DFT results

At the r2SCAN+rVV10 level, rock-salt GeC shows a V/N of 10.3 Å³ per atom.

According to GGA-PBE, ordered Mg0.5Zn0.5O [Pmn2_1] (-0.8% biaxial strain in the (001) plane) has a distance from magnesium to the furthest atom in its first coordination sphere of 1.991 Å and a (001) out-of-plane strain of 0.771 %.

At the HSE06 level, ordered W0.5Mo0.5Se2 [P-6m2] (+3.6% biaxial strain in the (0001) plane, other dimensions held) shows a calculated energy band gap of 0.93 eV. Experiment gives W0.5Mo0.5Se2 (monolayer, P63/mmc) an optical gap of 1.57 eV (monolayer, 300 K, photoluminescence).

At the PET-MAD-S 1.6+D3(BJ) (machine-learned potential) level, tetragonal gamma-LiAlO2 (-1.6% biaxial strain in the (001) plane) shows an E(ε) − E(0) of 2.521 meV/atom and a mean in-plane normal stress in the tension-positive convention of -2.440 GPa.

According to RPBE, intermetallic Ti2PtAu [P4/mmm] has a V/N of 16.6 Å³ per atom.

At the GGA-PBEsol level, the cadmium manganese telluride CdMnTe2 [P3m1] (remark: not the ground state) shows a highest spin moment of any atom of 4.262 μB.

According to GGA-PBE, ZrC [P63/mmc] (started as P63/mmc) has a ρ_calc of 6.573 g/cm^3, an average distance from each atom to its closest neighbor of 2.355 Å, a lattice parameter a of 3.378 Å, a unit cell dimension c of 5.278 Å and a smallest separation between any zirconium atom and another atom of 2.355 Å. Experiment gives ZrC (fcc, Fm-3m) a density of 6.56 g/cm³.

At the r²SCAN level, the chromium iron vanadium oxide CrFe3V4O16 [C2] shows a net magnetization of 0.08 μB/atom.

According to GGA-PBEsol, the lithium gallium selenide LiGaSe2 [P-4m2] (Pm order with 67% unlike pairs) has a calculated energy band gap of 1.27 eV. In experiments on LiGaSe2 (Pna21), the band gap is 3.34 eV (single crystal, 298 K).

According to GGA-PBEsol, ordered Ta0.25Nb0.75O2 [P2/m] has a D(E) averaged from about 0.4 eV below to about 0.4 eV above E_F of 0.444 states/eV per atom.

According to GGA-PBEsol, InGa4As2Sb3 [I-4m2] (+2.4% biaxial strain in the (001) plane) (remark: doubtful) has an E(ε) − E(0) of 7.395 meV/atom.

According to GGA-PBE, the gold copper chloride AuCu5Cl6 [R3] has a calculated energy band gap of 0.25 eV.